First-principles data

Calculations on Pb_Al (next to 1 In and 3 Se) in AlGa₂InSe₄ (P3m1, #156) (sublattice concentration 1/6) with DD-r2SCANH (remark: doubtful) yield a computed largest gap near E_F of 0.628 eV.
Calculations on Au substituting for Ag in Cs3K2AgSb2 (R-3m) (1 in 4) with DFT-HSE06 yield a computed largest gap near E_F of 1.568 eV and a computed energy gap between occupied and unoccupied states of 1.568 eV.
Calculations on Si_Ga (site 1 of 2) in Al₂Ga₂InSb₅ (Cm, #8) (sublattice concentration 1/6) with r2SCAN+rVV10 yield a computed largest gap near E_F of 0.733 eV and a computed energy gap between occupied and unoccupied states of 0.000 eV.
Experiment gives Ga0.5In0.5As (alloy, F-43m) a band gap of 0.72 eV (polycrystal, 300 K, direct, n = 5e16 to 2.5e18 cm-3, photoconductivity). With DFT-r2SCAN, we obtain for V_Ga[0] in As₂GaIn (P4̄m2, #115) (32-atom simulation cell) a computed largest gap near E_F of 0.327 eV and a computed energy gap between occupied and unoccupied states of 0.000 eV.
With PBEsol+D3, we obtain for C substituting for N (site 6 of 8) in ZnN6 (C2) (8.33% C) a computed largest gap near E_F of 3.013 eV and a computed energy gap between occupied and unoccupied states of 0.713 eV.
Calculations on Cs₂P₂Pt (C2/c, #15) with PBE0 yield a computed largest gap near E_F of 2.127 eV and a computed energy gap between occupied and unoccupied states of 2.127 eV.
With DFT-HSE06, we obtain for HgMgSe₄Zn₂ (Cm, #8) a computed largest gap near E_F of 1.701 eV and a computed energy gap between occupied and unoccupied states of 1.701 eV.
Measurements on undoped BiCsS2 (β, CsSbS2 type, P21/c) find a band gap of 1.43 eV. Calculations on V_Cs[0] in beta-BiCsS₂ (P2₁/c, #14) (32-atom simulation cell) with DD-PBE0 yield a computed largest gap near E_F of 1.564 eV, a computed energy gap between occupied and unoccupied states of 0.719 eV, a net μ_spin per cell of 1 μ_B and a maximum site-projected spin moment of 0.165 μ_B.
Calculations on In_Cd in CdHg₂MgTe₄ (P4̄2m, #111) (sublattice concentration 1/4) with DFT-HSE06 yield a computed largest gap near E_F of 0.884 eV and a computed energy gap between occupied and unoccupied states of 0.000 eV.
Calculations on Rh_Ga (site 2 of 2) in CaGa₄O₇ (C2/c, #15) (sublattice concentration 1/8) with WC yield a computed largest gap near E_F of 1.082 eV and a computed energy gap between occupied and unoccupied states of 0.478 eV.
Calculations on V_Mg[0] (site 3 of 3) in Mg₅Ni₃O₈ (R3̄m, #166) (32-atom simulation cell) with DD-PBE0 (remark: doubtful) yield a computed largest gap near E_F of 2.021 eV and a computed energy gap between occupied and unoccupied states of 2.021 eV.
With PBEsol+D3(BJ), we obtain for Al_Ga in As₅B₄Ga (Cm, #8) (sublattice concentration 1/5) a computed largest gap near E_F of 0.376 eV and a computed energy gap between occupied and unoccupied states of 0.376 eV.
Calculations on As_S in AuHgRbS₂ (P1̄, #2) (sublattice concentration 1/12) with HISS yield a computed largest gap near E_F of 1.766 eV, a computed energy gap between occupied and unoccupied states of 0.890 eV and a maximum site-projected spin moment of 0.254 μ_B.
With DSH, we obtain for Cd₂O₅U (C2/c, #15) a computed largest gap near E_F of 5.196 eV and a computed energy gap between occupied and unoccupied states of 5.196 eV.
Calculations on a neutral Zn vacancy (site 1 of 5) in MgZn5SSe5 (Cm) (36-atom cell) with DFT-HSE06 yield a computed largest gap near E_F of 2.157 eV, a computed energy gap between occupied and unoccupied states of 0.000 eV and a maximum site-projected spin moment of 0.280 μ_B.
With DFT (LDA), we obtain for AlGa₂InP₄ (P4̄2m, #111) a computed largest gap near E_F of 1.292 eV and a computed energy gap between occupied and unoccupied states of 1.292 eV.
With r2SCAN+rVV10, we obtain for O_N (site 5 of 6) in BaN₃W (P1, #1) (sublattice concentration 1/18) a computed largest gap near E_F of 0.548 eV and a computed energy gap between occupied and unoccupied states of 0.548 eV.
In the lab, undoped CdP2Si (I-42d) shows a band gap of 2.2 eV. With DFT-HSE06, we obtain for Fe_Cd in chalcopyrite CdP₂Si (sublattice concentration 1/10) a computed largest gap near E_F of 1.828 eV, a computed energy gap between occupied and unoccupied states of 1.828 eV, a net μ_spin per cell of 4 μ_B and a maximum site-projected spin moment of 3.507 μ_B.
Calculations on As_Te (site 3 of 7) in Cd₃Te₇Zn₄ (P1, #1) (sublattice concentration 1/14) with DFT-HSE06 yield a computed largest gap near E_F of 1.549 eV and a computed energy gap between occupied and unoccupied states of 0.000 eV.
Calculations on S_O in O₃SiSr (Pm3̄m, #221) (sublattice concentration 1/24) with DFT-HSE06 yield a computed largest gap near E_F of 4.011 eV and a computed energy gap between occupied and unoccupied states of 4.011 eV.
Calculations on V_Te[0] (site 4 of 5) in CdHg₃Te₅Zn (Cm, #8) (30-atom simulation cell) with DFT-PBEsol yield a computed largest gap near E_F of 0.209 eV and a computed energy gap between occupied and unoccupied states of 0.209 eV.
Calculations on Al₄As₂GaSb₃ (R3m, #160) with HSE12s yield a computed largest gap near E_F of 1.005 eV and a computed energy gap between occupied and unoccupied states of 1.005 eV.
With DFT-HSE06, we obtain for a neutral S vacancy (6-fold site) in Ca6HfS8 (Fm-3m) (30-atom cell) a computed largest gap near E_F of 2.133 eV and a computed energy gap between occupied and unoccupied states of 0.729 eV.
With DFT-HSE06, we obtain for Hg₃MgS₆Zn₂ (Cm, #8) a computed largest gap near E_F of 1.811 eV and a computed energy gap between occupied and unoccupied states of 1.811 eV.
Calculations on In substituting for Al (site 1 of 6) in Al2AsSb (Pm) (1 in 12) with optB88-vdW yield a computed largest gap near E_F of 0.625 eV and a computed energy gap between occupied and unoccupied states of 0.625 eV.
Calculations on V_S[0] (next to 1 Ti and 2 Zr) in a sheet of S₈TiZr₃ (36-atom simulation cell) with HISS (remark: doubtful: a hybrid seldom loses a moment, so this one has probably kept a false state from its start) yield a computed largest gap near E_F of 2.191 eV, a computed energy gap between occupied and unoccupied states of 2.191 eV, a net μ_spin per cell of 0.000 μ_B and a maximum site-projected spin moment of 0.818 μ_B.
Calculations on Si substituting for Ge in spinel GeCu2O4 (I41/amd) (1 in 4) with PBE0 yield a computed largest gap near E_F of 3.992 eV, a computed energy gap between occupied and unoccupied states of 3.992 eV, a net μ_spin per cell of 0.000 μ_B and a maximum site-projected spin moment of 0.764 μ_B.
With DFT (LDA), we obtain for Ir substituting for Al in ZnAl2O4 spinel (Fd-3m) (1 in 8) a computed largest gap near E_F of 1.744 eV and a computed energy gap between occupied and unoccupied states of 1.744 eV.
Calculations on a neutral S-on-Te antisite (site 1 of 2) in Pd2Te2SeS (P21) (24-atom cell) with TASK yield a computed largest gap near E_F of 0.289 eV and a computed energy gap between occupied and unoccupied states of 0.289 eV.
Calculations on Al_Ge (next to 2 Ge and 2 Si) in Ge₃Si₇Sn₂ (Cm, #8) (sublattice concentration 1/9) with optB86b-vdW yield a computed largest gap near E_F of 0.257 eV and a computed energy gap between occupied and unoccupied states of 0.000 eV.
With r2SCAN+D4, we obtain for Zn_Te[0] in Hg₂Se₄TeZn₃ (R3m, #160) (40-atom simulation cell) a computed largest gap near E_F of 0.304 eV and a computed energy gap between occupied and unoccupied states of 0.000 eV.
With r2SCAN50, we obtain for Ag2SbBS4 (Pmn21) a computed largest gap near E_F of 4.045 eV and a computed energy gap between occupied and unoccupied states of 4.045 eV.